Al6Se5S, sheet, biaxial in-plane strain ε = +2% | HSEsol | theoretical bandgap energy: 2.63 eV
rhombohedral BaTiO3 (#160), at 5 GPa | GGA-PBE | lowest optical phonon frequency at Γ (imaginary shown as negative): 174.9 cm⁻¹ | average electronic part of the relative permittivity: 5.922 | direction-averaged n(0): 2.434 | signed birefringence (nε − nω): -0.097; vs expt.: BaTiO3 (P4mm) at ambient pressure: electronic permittivity 5.8 (from n squared); BaTiO3 (perovskite, P4mm) at ambient pressure: refractive index 2.4; BaTiO3 (tetragonal, P4mm) at ambient pressure: size of the birefringence 0.055 (single crystal, 298 K, negative, n_c - n_a = -0.055)
B2 AgMg (#221) | PBE+D3(BJ) | formation enthalpy: -0.23 eV per atom; vs expt.: formation enthalpy -37.6 kJ/mol, or -0.195 eV/atom (B2)
In2ScGaO6 (#187) | GGA-PBE (remark: doubtful: it includes the strain energy of another functional's geometry) | formation enthalpy: -2.06 eV per atom
double perovskite Ba2ZnOsO6, at 3 GPa | r²SCAN | density of states within about 0.2 eV of the Fermi energy: 0.453 states/eV per atom | spin polarization ratio near the Fermi energy: 100 % | max. atomic spin moment ms: 0.884 Bohr magnetons
W2Si3Ge (#38), +2.4% (001) biaxial strain, out-of-plane dimension fixed | r²SCAN | average nearest-neighbour interatomic distance: 2.603 Å | shortest Si–neighbor distance in the first coordination shell: 2.565 Å | maximum distance from Si to its first-shell neighbors: 2.725 Å
Cs2PtC2 (#164), uniaxial strain ε = +1.5% along [0001] | GGA-PBE | volume per atom: 30.5 Å³/atom; vs expt.: unstrained Cs2PtC2 (P-3m1): volume 28.71 Å³/atom (diffraction)
CdZnBr4 (#10) | rev-vdW-DF2 | effective mass of electrons: 0.25 m₀
Co2Cu (#164), +2% (0001) biaxial strain, out-of-plane dimension fixed | GGA-PBEsol | average nearest-neighbour interatomic distance: 2.434 Å | shortest Cu–neighbor distance in the first coordination shell: 2.515 Å | maximum distance from Cu to its first-shell neighbors: 2.552 Å
La4C2N5 (C2/m), on the lattice of La4B2N5 | GGA-PBE | density of states within about 0.4 eV of the Fermi energy: 0.281 states/eV per atom
Fe2CoNi (#123) | DFT-LDA | total magnetic moment per atom: 2.04 μB per atom
Hf2Zr2SnS10 (#164) | PET-OMAD-S+D3(BJ) (machine-learned potential) | formation enthalpy: -1.48 eV per atom